Simulation summary

Crystal & Space group & System & Method & Remark & Result & observed \\
\hline
OZn & F$\bar{4}$3m, No. 216 & - & r²SCAN & - & atomic volume 11.8 Å3/atom & OZn (P63mc): volume 11.80 Å³/atom (diffraction) \\
PH3 on Zn in MgO(001) & - & - & CCSD(T) embedded in MP2 and periodic PBE-D3 & - & E$_{b}$ 0.222 eV & - \\
Pd$_{8}$Y$_{3}$Zr$_{4}$ & I4/mmm, No. 139 & - & r²SCAN & - & magnetic moment 0.00 μB/atom & - \\
BaSrCu2 & P63mc & - & HSE & - & computed band gap 0.00 eV & - \\
Cu3Au-type Pt$_{3}$Zn(111) surface & - & - & r²SCAN & - & surface energy σ 1.55 J m⁻² & - \\
As$_{2}$Ni$_{4}$Yb & P4$_{2}$/mnm, No. 136 & - & r²SCAN & - & enthalpy of formation -0.60 eV/atom & - \\
FNZr & P4/nmm, No. 129 & - & HSE & - & computed band gap 3.31 eV & - \\
CCaN$_{2}$ & R$\bar{3}$m, No. 166 & - & r²SCAN & - & atomic volume 14.5 Å3/atom & volume 14.54 Å³/atom (diffraction) \\
Tb2TiN2S2 & I4/mmm & - & r²SCAN & - & enthalpy of formation -2.08 eV/atom & - \\
AlInO$_{3}$ & P6$_{3}$/mmc, No. 194 & - & r²SCAN & - & density 5.80 g/cm^3; energy relative to competing phases 32 meV atom⁻¹; cohesive energy 5.45 eV/atom & - \\
Zn in GaN & - & - & VASP (HSE06 on PBE+U geometries) & - & log10 of the capture coefficient for holes -5.42 cm³/s; electron capture coefficient (radiative) 0.838 10⁻¹³ cm³/s & - \\
K2PtF6 & P-3m1 & - & r2SCAN+rVV10 & - & atomic volume 14.2 Å3/atom & volume 14.81 Å³/atom (diffraction) \\
Li$_{3}$O$_{4}$Ta & I$\bar{4}$3m, No. 217 & - & r²SCAN & - & computed band gap 5.02 eV & Li3O4Ta (alloy, Fm-3m): band gap 4.65 eV \\
Mo3+-activated Cs$_{2}$NaInCl$_{6}$ & - & - & our DFT code and PySCF (periodic CASCI) & - & ²E level 1.184 eV; ⁴T_2 absorption energy 2.550 eV; ⁴T_2 Stokes shift 0.617 eV; emission energy E$_{em}$ 1.184 eV & - \\
IPTe & P6$_{3}$mc, No. 186 & - & vdW-DF3-opt2 & - & magnetic moment 0.00 μB/atom & - \\
Cu$_{2}$GaSr(10$\bar{1}$4) surface & R$\bar{3}$m, No. 166 & - & GGA-PBE & - & surface energy σ 0.78 J m⁻² & - \\
4H-SiC, doped with 10^20.25 cm⁻³ Al, grown at 2000 °C with anion share 1 and 10^−1 bar of hydrogen, annealed at 1200 °C & - & - & our DFT code (r2SCAN) & hydrogen from H2 or its compound with the anion, whichever gives it the lower chemical potential & log10 hole carrier concentration (cm-3) 19.90; acceptor level above the valence band maximum 0.160 eV; log10 of the compensating charge concentration in cm⁻³ 15.86; supersaturation Δμ -0.226 eV & - \\
ZnSe:As (50% ZnTe, [As] = 10^16.15 cm⁻³, growth temperature 550 °C, anion share 0.5) & - & - & our DFT code (r2SCAN) & - & log10 hole carrier concentration (cm-3) 16.03; supersaturation Δμ -0.589 eV & - \\
ordered Cs$_{0.5}$Na$_{0.5}$Pd$_{2}$As$_{2}$ & P4/mmm, No. 123 & - & r²SCAN & - & enthalpy of formation -0.47 eV/atom & - \\
Ba$_{3}$Se$_{3}$Te$_{2}$Y(10$\bar{1}$0) surface & P6$_{3}$/mcm, No. 193 & - & r2SCAN+rVV10 & - & electron work function 2.27 eV & - \\
Ir$_{3}$Th & R$\bar{3}$m, No. 166 & - & GGA-PBE & - & enthalpy of formation -0.67 eV/atom & - \\
AuCa$_{2}$Pd & Fm$\bar{3}$m, No. 225 & - & r²SCAN & - & enthalpy of formation -0.75 eV/atom & - \\
Ca$_{2}$H$_{2}$O$_{8}$P$_{2}$ & C2, No. 5 & - & r²SCAN & - & computed smallest valence-to-conduction band separation at the same k-point 6.48 eV & - \\
Ca2TeCl2 & P-3m1 & - & r2SCAN+rVV10 & - & density 3.35 g/cm^3; energy relative to competing phases 31 meV atom⁻¹; cohesive energy 4.34 eV/atom & - \\
As$_{2}$BaNi$_{2}$ & P4/mmm, No. 123 & - & r²SCAN & the magnetic order is undecided & maximum local moment m$_{max}$ 0.54 μB; magnetization 0.00 T; abs(P(E$_{F}$)) 0.0 %; energetic preference for ferromagnetism over the lowest-lying alternative ordering -1 meV per magnetic atom & - \\
Sn2O3 & P42/m & - & r²SCAN & - & density 6.24 g/cm^3; energy relative to competing phases 60 meV atom⁻¹; cohesive energy 4.63 eV/atom & - \\
Al$_{4}$U & I4/mmm, No. 139 & $\mathrm{H_{i}}$ & r²SCAN & - & binding energy of a single interstitial H atom -0.18 eV; excess volume of the cell with one added H atom over the pristine cell 1.9 Å³; difference in total cell magnetic moment (with minus without one interstitial H atom) 0.12 μB & - \\
Mg7(HPO4)4(PO4)2 & P-1 & - & DD-r2SCANH & - & DD-r2SCANH minimum direct gap minus fundamental gap 0.11 eV & - \\
FeAsO4 & P-1 & - & r2SCAN+U & - & enthalpy of formation -1.54 eV/atom & FeAsO4 (P21/c): formation enthalpy -899 kJ/mol (298.15 K, calorimetry) \\
PbTeO3 & I4mm & - & rev-vdW-DF2 & - & computed band gap 1.58 eV & - \\
SnSe, doped with 10^19.2 cm⁻³ Na, grown at 670 °C with anion share 1 & - & - & VASP (PBEsol with hybrid band edges) & - & log10 hole carrier concentration (cm-3) 19.72; acceptor level above the valence band maximum 0.00163 eV; log10 of the compensating charge concentration in cm⁻³ 15.76; supersaturation Δμ -0.396 eV & - \\
NaAlGe3O8 & Cm & - & r²SCAN & - & enthalpy of formation -2.14 eV/atom & - \\